Simulation summary

Within DFT (PBEsol), Mn₂PtNi₅ intermetallic (Cmmm) (uniaxial strain ε = -1% along [100]) is found to have a longest Ni–neighbour distance in the first coordination sphere of 2.606 Å and a mean transverse normal strain of 0.385 %. Within PBE+D3(BJ), SnPtS₄ (tin platinum sulfide) (P3̄m1) (+2% biaxial strain in (0001), no Poisson relaxation) is found to have a mean nearest-neighbour distance of 2.505 Å, a shortest bond length from Pt to its first coordination sphere of 2.421 Å and a longest Pt–neighbour distance in the first coordination sphere of 2.421 Å. Na₂MgGeO₄ (Pmm2) (same cell size and shape as Na₂CdGeO₄) was studied in r2SCAN0, where its calculated electronic band gap equals 2.46 eV. ordered Sn₀.₅Ge₀.₅O₂ (Pmn2₁) (+2% biaxial strain in (010), no Poisson relaxation) was studied in rigid-ion Morse (force field), where its elastic strain energy equals 14.07 meV/atom and its mean in-plane stress σ∥ (positive = tensile) equals 10.11 GPa. Within DFT (PBE), MnP-type NiSi (Pnma) ((001) in-plane biaxial strain of +2%) is found to have a unit-cell parameter a of 5.295 Å, a b-axis lattice constant of 3.425 Å, a c-axis length of 5.510 Å, a density of 5.768 g/cm³, a mean nearest-neighbour distance of 2.304 Å and a shortest bond length from Si to its first coordination sphere of 2.304 Å. In the lab, NiSi (Pnma) shows a = 5.186, b = 3.331, c = 5.625 Å (powder X-ray diffraction, on the paper's own axes). In the lab, unstrained NiSi (B31 (MnP type), Pnma) shows a density of 5.86 g/cm³. Within rev-vdW-DF2, ordered SnS₀.₂₅Se₁.₇₅ (Pm) (remark: doubtful: the gap is so narrow that the bands may be inverted) is found to have a direction-averaged hole mass mh (harmonic mean) of 0.447 m_e. Within r2SCAN meta-GGA, ordered Mg₀.₅Cd₀.₅Se (R3m) ((101̄0) in-plane biaxial strain of +1%) is found to have a mean atomic volume of 27.8 Å³/atom. SrCr₂As₂ (strontium chromium arsenide) (I4/mmm) (uniaxial strain ε = +2.4% along [001]) was studied in DFT (PBE), where its net magnetic moment μ equals 0.00 μB/atom. Within DFT (PBEsol), VNbSe₄ (vanadium niobium selenide) (Cmmm) ((001) in-plane biaxial strain of +2%) is found to have a longest V–neighbour distance in the first coordination sphere of 2.536 Å and an out-of-plane strain normal to (001) of -1.447 %. Within CHGNet 0.3.0 (machine-learned potential), β-Si₃N₄ (uniaxial strain ε = -3% along [11̄00]) is found to have a lowest zone-center optical phonon frequency (negative if imaginary) of 135.7 cm-1. cubic CaNbO₃ was studied in SevenNet-0 (machine-learned potential), where its isotropic aggregate VP equals 7.485 km s⁻¹, its transverse wave speed cT in a polycrystalline solid equals 3.529 km s⁻¹ and its elastic-constant Debye temperature TD equals 499.5 K. Within DFT (PBEsol), Cr₂NbMoN₄ (chromium niobium molybdenum nitride) (P3m1) is found to have a unit-cell parameter a of 2.782 Å, a c-axis length of 10.82 Å, a density of 7.991 g/cm³, a mean nearest-neighbour distance of 2.072 Å, a shortest bond length from Cr to its first coordination sphere of 2.020 Å and a longest Cr–neighbour distance in the first coordination sphere of 2.066 Å. Within LAK, TiNbO4 (I-4m2) is found to have a DOS within ~0.2 eV of EF of 0.415 states/eV per atom, a spin polarisation in the vicinity of the Fermi level of 81.01 % and a largest atomic spin magnetic moment of 0.520 Bohr magnetons. Within PET-OMat-S (machine-learned potential), Ga₅AlN₆ (gallium aluminum nitride) (Cm) is found to have an isotropic shear modulus μ (Hill approximation) of 114.8 GPa, a VRH-averaged elastic modulus E of 281.6 GPa, a Poisson's ratio (Hill) of 0.227, an estimated Vickers hardness (empirical correlation) of 17.34 GPa, an isotropic aggregate VP of 7.682 km s⁻¹ and a transverse wave speed cT in a polycrystalline solid of 4.568 km s⁻¹. Within PBE+D3(BJ), ordered VW₀.₅Mo₀.₅S₄ (P3m1) is found to have a mean atomic volume of 16.9 Å³/atom. Ti₃Co₃Ge₂Si (P6̄) was studied in DFT (PBEsol), where its unit-cell parameter a equals 6.040 Å, its c-axis length equals 3.729 Å, its density equals 6.959 g/cm³, its mean nearest-neighbour distance equals 2.400 Å, its shortest bond length from Si to its first coordination sphere equals 2.293 Å and its longest Si–neighbour distance in the first coordination sphere equals 2.561 Å. FeC2N2Te2 (C2/m) was studied in DFT-LDA, where its calculated smallest direct gap equals 0.591 eV. ordered Sn₀.₅Ge₀.₅Se (Cm) was studied in rSCAN, where its mean atomic volume equals 25.8 Å³/atom. Within DFT (PBEsol), C15 ScAl2 (Fd-3m) is found to have a unit-cell parameter a of 7.527 Å, a density of 3.082 g/cm³, a mean nearest-neighbour distance of 2.814 Å, a shortest bond length from Sc to its first coordination sphere of 3.120 Å and a longest Sc–neighbour distance in the first coordination sphere of 3.259 Å. As measured, it has a = 7.58 Å (powder XRD) and a density of 3.017 g/cm³ (X-ray density). Within PET-MAD-S 1.6 (machine-learned potential), GeSb₂SeTe₃ (Imm2) is found to have a lowest zone-center optical phonon frequency (negative if imaginary) of -98.32 cm-1. Within DFT (PBE), Mg₅CdO₆ (magnesium cadmium oxide) (P2/m) (same cell size and shape as Mg₅ZnO₆) is found to have an electron band mass of 0.34 m_e. Within r2SCAN meta-GGA, CsBaI₃ (cesium barium iodide) (Pnma) (uniaxial strain ε = -2.25% along [001]) is found to have an electron band mass of 0.97 m_e. A sheet of GaTe (+1.5% biaxial strain in its plane) was studied in DFT (PBEsol), where its EA equals 3.88 eV. TiO₂ (titanium oxide) (P4₂/nmc) was studied in DFT (PBEsol), where its unit-cell parameter a equals 3.366 Å, its c-axis length equals 5.120 Å, its density equals 4.572 g/cm³, its mean nearest-neighbour distance equals 1.891 Å, its shortest bond length from Ti to its first coordination sphere equals 1.891 Å and its longest Ti–neighbour distance in the first coordination sphere equals 1.891 Å. As measured, TiO2 (rutile, P42/mnm) has a density of 4.24 g/cm³ (specific gravity of mineral).